DFT results

At the DFT (r2SCAN) level, As₈MnTe (Cmc2₁, no. 36) shows a formation enthalpy of -0.09 eV per atom.

According to r²SCAN+rVV10, Cs4BeP2 (R-3m) has an atomic volume of 39.6 Å³/atom.

According to DFT (r2SCAN), monoclinic MoO₄Rb₂ has a formation enthalpy of -2.27 eV per atom. As measured, it has a formation enthalpy of -1493.7 kJ/mol.

According to PBEsol+DMFT at 600 K with J = 0.4 eV and a fixed double counting, Co₃FeSe₈ (R-3, no. 148) (j: 0.4, double counting: fixed, kelvin: 600) has a minimum of the magnetic-ion character at the VBM and at the CBM (DMFT, 0 if gapless or if the gap is set by a wide band) of 0.0 %.

According to hybrid DFT (HSE06), BaCd₂P₂ (Pnma, no. 62) has a theoretical direct band gap of 1.25 eV. Measurements on BaCd2P2 (P-3m1) find a band gap of 1.46 eV (powder, photoluminescence).

At the hybrid DFT (HSE06) level, KNaZn2P2 (P-3m1) shows a theoretical direct band gap of 1.73 eV, a density of 3.15 g/cm³ and a formation energy ΔE_cp relative to the most competing phases of -1 meV/atom.

According to r²SCAN0, CaO (Pm-3m, no. 221) has a magnetic moment of 0.00 μB/atom.

According to DFT (PBE), Al₄Li₉ (C2/m, no. 12) has a magnetic moment of 0.00 μB/atom.

According to r²SCAN+rVV10, Re₅Se₂Ta₈W₃ (P4mm, no. 99) has a magnetic moment of 0.00 μB/atom.

According to r²SCAN+rVV10, Cu₃LiSe₃ (I4/mmm, no. 139) has a formation enthalpy of -0.39 eV per atom.

At the r²SCANh level, Li4TiO4 (I222) shows a magnetic moment of 0.00 μB/atom.

According to r²SCAN+rVV10, Na5InSe4 (I222) has an atomic volume of 27.3 Å³/atom.

According to DFT (r2SCAN), Ag₂MgO₂ (P4₁2₁2, no. 92) has a density of 6.34 g/cm³, a formation energy ΔE_cp relative to the most competing phases of 43 meV/atom and a cohesive energy of the solid of 3.86 eV per atom.

According to hybrid DFT (HSE06), Ac₄STe₅ (P2₁/m, no. 11) has a theoretical energy gap of 1.08 eV.

According to DFT (r2SCAN), Pd₂Sb (P4/nmm, no. 129) (NSP calculation) has a formation enthalpy of -0.40 eV per atom.

According to DFT (r2SCAN), Bi₂F₂Mn₃O₈ (C2/m, no. 12) has a density of 6.48 g/cm³, a formation energy ΔE_cp relative to the most competing phases of 30 meV/atom and a cohesive energy of the solid of 4.53 eV per atom.